{"formula": "Rh3Te2", "sg": "Cmcm, orthorhombic", "case": "(100) surface plane", "xc": "DFT (r2SCAN)", "surface energy [J/m²]": 0.83}
{"formula": "Si: the Si(001) surface with 3 Ge and 2 H added, and 1 Si removed, structure 754a42", "xc": "DFT (r2SCAN)", "energy from the start [eV]": -0.08}
{"formula": "HfO2: polar orthorhombic HfO2 with 1 Si added, and 1 Hf and 2 O removed, in charge state +2, structure cfdceb", "xc": "DFT (r2SCAN)", "energy from the start [eV]": -0.87}
{"formula": "CuGaS2–39% CuAlS2 solid solution with 10^19 cm⁻³ Mg doping, grown at 400 °C (Cu share 0.1, anion share 1)", "xc": "VASP (PBEsol)", "log10 of the holes per cm³": 20.47, "log10 of the compensating charge per cm³": 16.93, "supersaturation [eV]": -0.0310}
{"formula": "MoS2 with 10^20.3 niobium dopant atoms per cubic centimetre, synthesized at 700 °C with the anion share set to 0.7", "xc": "HSE06 defect energies with mass action", "remark": "in holes, at the solubility limit", "log10 of the doping limit per cm³": 19.77}
{"formula": "neutral OV center in 3C-SiC with three side C atoms under (−0.5, −0.5, +0.5)% strain", "xc": "ΔSCF r2SCAN", "zero-phonon line [eV]": 1.057}
{"formula": "InP with 2×10¹⁶ cm⁻³ Hg at +0.6% strain", "xc": "VASP (PBEsol)", "remark": "the next with an even envelope", "splitting to the next level [meV]": 25.8}
{"formula": "GeI3In", "sg": "Pna21, orthorhombic", "xc": "hybrid DFT (HSE06)", "theoretical band gap [eV]": 2.13}
{"formula": "Cd2IKO6", "sg": "R3, rhombohedral", "xc": "DFT (r2SCAN)", "magnetic moment [μB per atom]": 0.00}
{"formula": "NbPdS6Ta", "sg": "Cm, monoclinic", "case": "neutral missing S atom (VS), sulfur-rich environment", "xc": "r2SCAN+rVV10", "formation energy [eV]": 1.76}
{"formula": "CdI", "sg": "P21/m, monoclinic", "case": "(001) surface plane", "xc": "r2SCAN+D4", "surface energy [J/m²]": 0.09}
{"formula": "Al4ErLa", "sg": "P-3m1, trigonal", "xc": "DFT (r2SCAN)", "remark": "4f levels left out", "theoretical band gap [eV]": 0.00}
{"formula": "Li2O6TeTi", "sg": "Pnn2, orthorhombic", "case": "element: Li, temperature: 600, vacancies: 2", "xc": "PET-MAD, by classical dynamics", "log10 of Li's tracer diffusion coefficient (or its upper limit) at 600 K with 2% of its sites empty, in dynamics under a universal potential [cm²/s]": -6.81, "log10 of Li's ionic conductivity (or its upper limit) at 600 K with 2% of its sites empty, in dynamics under a universal potential [S/cm]": -1.86, "activation energy of Li's diffusion with 2% of its sites empty, in dynamics under a universal potential [eV]": 0.19}
{"formula": "InIr2Zr2", "sg": "P4/mbm, tetragonal", "xc": "DFT (r2SCAN)", "theoretical band gap [eV]": 0.00}
{"formula": "AuPtZr", "sg": "Cmcm, orthorhombic", "xc": "r2SCAN+rVV10", "volume [Å³ per atom]": 17.9}
{"formula": "KLuO4Ti", "sg": "Pnma, orthorhombic", "xc": "DFT (r2SCAN)", "formation energy [eV per atom]": -3.20}
{"formula": "P3Rh4Te5", "sg": "R3, rhombohedral", "xc": "DFT (r2SCAN)", "formation energy [eV per atom]": -0.50}
{"formula": "Ga4Si", "sg": "F-43m, cubic", "xc": "r2SCAN+rVV10", "magnetic moment [μB per atom]": 0.00}
{"formula": "ThCr2Si2-type Co2P2Sm", "case": "(001) surface plane", "xc": "RPBE", "adsorption energy of CH3 by RPBE [eV]": 0.26, "adsorption energy of C by RPBE [eV]": 3.11, "adsorption energy of C less that of CH3 by RPBE [eV]": 2.85}
{"formula": "SnTh3", "sg": "Pm-3m, cubic", "case": "(110) surface plane", "xc": "DFT (PBE)", "work function [eV]": 3.45}
{"formula": "NaAcSe2", "sg": "R-3m", "xc": "hybrid DFT (HSE06)", "theoretical least direct gap [eV]": 3.59}
{"formula": "C49 TiSi2", "sg": "Cmcm", "expt.": "TiSi2 (Fddd): formation enthalpy = -170 kJ/mol, or -0.59 eV per atom (give or take 0.029, by high-temperature calorimetry)", "xc": "DFT (PBE)", "formation energy [eV per atom]": -0.56}
{"formula": "CaCsO4P", "sg": "P63, hexagonal", "xc": "DFT (r2SCAN)", "formation energy [eV per atom]": -2.80}
{"formula": "H2O2Ra", "sg": "C2, monoclinic", "xc": "r2SCAN+rVV10", "density [g/cm³]": 6.01, "energy above competing phases [meV/atom]": 43, "cohesive energy [eV/atom]": 4.28}